DFT (r2SCAN) gives orthorhombic PbBiFeTiO6 (Imm2) (+3% equibiaxial strain in (001), other strain components zero) (remark: doubtful) a direction-averaged hole mass m_h (harmonic mean) of 0.633 m₀.
DFT-PBEsol gives tetragonal Nb2ZrN3 (I4/mmm) a volume of 10.9 Å³/atom.
GW (G0W0@PBE) predicts that cubic MgO (Fm-3m) (at 10 GPa) has a theoretical bandgap energy of 7.87 eV. When MgO (Fm-3m) at ambient pressure is measured, the band gap is 7.8 eV.
GFN1-xTB (tight binding) predicts that CaF2-type NiSi2 (at 8 GPa) has a volume of 14.0 Å³/atom. In the lab, NiSi2 (Fm-3m) at ambient pressure shows a volume of 13.17 Å³/atom (diffraction).
SevenNet-0 (machine-learned potential) gives monoclinic MgCd4S3Se2 (Cm) a volume of 21.5 Å³/atom.
r2SCANh predicts that HfZrS2Se2 (P3m1) (+1.2% biaxial strain in the (0001) plane) has a theoretical smallest valence-to-conduction band gap at the same k-point of 1.939 eV.
DFT-PBEsol gives cubic Ge5C3 (P-43m) a Vickers hardness (empirical model) of 14.96 GPa, a longitudinal sound velocity v_l (polycrystalline) of 6.787 km/s, a polycrystalline transverse sound velocity of 4.134 km/s and an elastic-constant Debye temperature T_D of 560.1 K.
DFT (LDA) predicts that monoclinic AlB5N6 (Cm) (-3.6% (100) biaxial strain) has a lattice parameter a of 14.02 Å, a b-axis length of 2.521 Å, a lattice constant c of 4.146 Å, a volumetric mass density of 3.743 g/cm³, an average nearest-neighbor distance of 1.537 Å and a shortest N–neighbor distance in the first coordination shell of 1.474 Å.
DFT-PBE predicts that monoclinic HfGeSi2O8 (Pm) (+3% equibiaxial strain in (010), other strain components zero) has a direction-averaged hole mass m_h (harmonic mean) of 1.802 m₀.
rev-vdW-DF2 predicts that a 2D sheet of TiMoTe4 (in the WMoTe4 lattice) has a theoretical bandgap energy of 0.00 eV.
DFT-PBE gives Ta2NbSbO10 (Pm) (+2% uniaxial strain along [100], other dimensions held) a theoretical bandgap energy of 0.95 eV.
DFT-PBEsol predicts that monoclinic WMoO4 (Cm) (at 4 GPa) has a theoretical smallest valence-to-conduction band gap at the same k-point of 1.302 eV.